Computed values

## BaFe$_{2}$PbO$_{6}$ (space group P4/mmm), (001)-plane biaxial strain: -2.4%
HSE03 results
net spin moment: 0.80 μ_B/atom

## WMo$_{3}$N$_{4}$ (space group Cmce)
PBE results
remark: doubtful: the cells may differ in a second way, such as a distortion that only some of them made, so their differences needn't come from the stated change
theoretical density: 10.82 g/cm^3
nearest-neighbor distance averaged over all atoms: 2.177 Å
a-axis length: 5.719 Å
b-axis lattice constant: 9.908 Å
c: 5.715 Å

## Fe4S3F5 (space group Cmcm)
r²SCAN results
remark: not the ground state; doubtful: it includes the strain energy of another functional's geometry
formation energy: -1.47 eV atom⁻¹

## alpha-Si3N4 (space group P31c), -1% uniaxial strain along [11-20]
PET-OMAD-S (machine-learned potential) results
volume per atom: 10.5 A^3/atom
observed: unstrained Si3N4 (P31c): volume = 10.49 Å³/atom (diffraction)